Ca5Ge3H (I4/mcm): theory against experiment

Lattice constant c
- calculated, DFT-PBE: 14.51 Å
- calculated, DFT-r2SCAN: 14.43 Å
- expt.: 14.66 Å

Lattice constant a
- calculated, DFT-r2SCAN: 7.722 Å
- calculated, DFT-PBE: 7.756 Å
- expt.: 7.722 Å